Task: estimate the HLE17 result for rhombohedral In<sub>2</sub>Ga<sub>2</sub>AlP<sub>5</sub> (space group R3m, #160).
Answer: calculated E<sub>g</sub> (direct) 1.271 eV

Q: What does N12 give for trigonal B<sub>3</sub>PAsSb (space group P3m1, #156)?
A: The calculated E<sub>g</sub> (direct) is 1.541 eV.

Experimentally, LaSF (tetragonal, PbFCl type, P4/nmm) has an optical gap of 3.0 eV (diffuse reflectance).
Task: estimate the CAM-B3LYP result for rhombohedral LaSF (space group R-3m, #166).
Answer: calculated E<sub>g</sub> (direct) 7.059 eV

Task: estimate the HSE result for Sr3CaBr8 (space group I4/mmm).
Answer: calculated E<sub>g</sub> (direct) 5.192 eV

Task: estimate the DD-r2SCANH result for trigonal MgZn<sub>3</sub>Se<sub>3</sub>Te (space group P3m1, #156) (+1% equibiaxial strain in (11-20), other strain components zero).
Answer: calculated E<sub>g</sub> (direct) 1.869 eV

Task: estimate the HSE result for tetragonal YAgSe<sub>2</sub> (space group P-42<sub>1</sub>m, #113).
Answer: calculated E<sub>g</sub> (direct) 1.838 eV

Task: estimate the DD-r2SCANH result for orthorhombic ordered AlSe<sub>0.5</sub>S<sub>0.5</sub> (space group Pmn2<sub>1</sub>, #31).
Answer: calculated E<sub>g</sub> (direct) 2.927 eV

Q: What does HSE give for rhombohedral Y<sub>2</sub>ScAlO<sub>6</sub> (space group R-3, #148)?
A: The calculated E<sub>g</sub> (direct) is 6.115 eV.

Task: estimate the evGW0@r2SCAN result for rhombohedral GeAs<sub>2</sub>Te<sub>4</sub> (space group R-3m, #166) (+1.2% (0001) biaxial strain) (remark: doubtful).
Answer: calculated E<sub>g</sub> (direct) 0.459 eV

Q: What does GGA-PBEsol give for Cd5SSe4 (space group R3m)?
A: The calculated E<sub>g</sub> (direct) is 0.504 eV.

In the lab, GaAs (F-43m) shows a band gap of 1.42 eV (zincblende, 300 K, spectroscopic ellipsometry).
Q: What does HSE give for zinc-blende GaAs (space group F-43m)?
A: The calculated E<sub>g</sub> (direct) is 1.348 eV.

Task: estimate the AM05 result for tetragonal Fr<sub>2</sub>NaScBr<sub>2</sub>Cl<sub>4</sub> (space group I4/mmm, #139).
Answer: calculated E<sub>g</sub> (direct) 3.607 eV

As measured, unstrained ZnGeP2 (I-42d) has a smallest direct gap of 2.34 eV (300 K, reflectance spectra).
Q: What does rMGGAC give for tetragonal ZnGeP<sub>2</sub> (space group P-4m2, #115) (+3% (001) biaxial strain)?
A: The calculated E<sub>g</sub> (direct) is 0.897 eV.

Q: What does GW (G₀W₀@HSE06) give for half-Heusler TiPtGe (at 6 GPa)?
A: The calculated E<sub>g</sub> (direct) is 2.458 eV.

Task: estimate the mBJ result for rhombohedral ordered MgS<sub>0.5</sub>Se<sub>0.5</sub> (space group R-3m, #166) (at 2.5 GPa).
Answer: calculated E<sub>g</sub> (direct) 3.850 eV

In experiments on unstrained MgTe (zincblende, F-43m), the band gap is 3.4 eV (direct, low temperature).
Task: estimate the HSE result for MgTe (space group F-43m) (-3.6% uniaxial strain along [001], other dimensions held).
Answer: calculated E<sub>g</sub> (direct) 3.355 eV

Task: estimate the HSE result for monoclinic Mg<sub>2</sub>HfZrN<sub>4</sub> (space group P2/m, #10) (+1.2% (010) biaxial strain).
Answer: calculated E<sub>g</sub> (direct) 2.080 eV

Q: What does ωB97X give for tetragonal CuHg<sub>2</sub>ScSe<sub>4</sub> (space group I-4, #82) (constrained to the CuHg<sub>2</sub>AlSe<sub>4</sub> lattice)?
A: The calculated E<sub>g</sub> (direct) is 6.032 eV.

Q: What does LAK give for tetragonal Na<sub>2</sub>MgI<sub>4</sub> (space group I4/mmm, #139)?
A: The calculated E<sub>g</sub> (direct) is 2.997 eV.

Task: estimate the r2SCAN50 result for rhombohedral ordered InAs<sub>0.75</sub>Sb<sub>0.25</sub> (space group R3m, #160).
Answer: calculated E<sub>g</sub> (direct) 1.742 eV

Q: What does r2SCAN0 give for Cd4SSeTe2 (space group #160)?
A: The calculated E<sub>g</sub> (direct) is 1.755 eV.

Task: estimate the GGA-PBEsol result for monoclinic IrSnTe (space group P2<sub>1</sub>/c, #14) (-4.5% (001) biaxial strain) (remark: doubtful: the gap is so narrow that the bands may be crossed or inverted).
Answer: calculated E<sub>g</sub> (direct) 0.570 eV

Task: estimate the HSE result for Ca6GeO8 (space group Fm-3m) (on the lattice of Sr6GeO8).
Answer: calculated E<sub>g</sub> (direct) 3.617 eV

Q: What does r²SCAN give for MgInAlO4 (space group Imma)?
A: The calculated E<sub>g</sub> (direct) is 3.393 eV.

Task: estimate the DFT-LDA result for Ra2YBiO6 (space group C2/m).
Answer: calculated E<sub>g</sub> (direct) 2.122 eV

Task: estimate the r²SCAN result for monoclinic Ti<sub>2</sub>Pt<sub>2</sub>S<sub>6</sub>TeSe (space group Cm, #8).
Answer: calculated E<sub>g</sub> (direct) 0.714 eV

Task: estimate the Hartree-Fock+SOC result for rhombohedral SrPb<sub>3</sub>S<sub>4</sub> (space group R-3m, #166) (-0.5% strain applied along the [1-100] axis).
Answer: calculated E<sub>g</sub> (direct) 5.974 eV

Q: What does GGA-PBEsol give for monoclinic YScAl<sub>2</sub>N<sub>4</sub> (space group C2/m, #12) (+1.2% (010) biaxial strain)?
A: The calculated E<sub>g</sub> (direct) is 1.506 eV.

Task: estimate the M06-2X result for tetragonal Li<sub>2</sub>Be<sub>2</sub>PSb (space group P4mm, #99) (constrained to the Li<sub>2</sub>Be<sub>2</sub>PAs lattice).
Answer: calculated E<sub>g</sub> (direct) 3.304 eV

Task: estimate the r2SCANh result for rhombohedral InBiO<sub>3</sub> (space group R-3, #148) (at 2 GPa).
Answer: calculated E<sub>g</sub> (direct) 2.869 eV

Task: estimate the rSCAN result for rhombohedral AuSbSe<sub>2</sub> (space group R-3m, #166) (constrained to the AuIrSe<sub>2</sub> lattice) (remark: doubtful: the gap is so narrow that the bands may be crossed or inverted).
Answer: calculated E<sub>g</sub> (direct) 0.919 eV

Q: What does DFT-LDA give for trigonal MgCd<sub>3</sub>S<sub>3</sub>Se (space group P3m1, #156) (at 2 GPa)?
A: The calculated E<sub>g</sub> (direct) is 1.001 eV.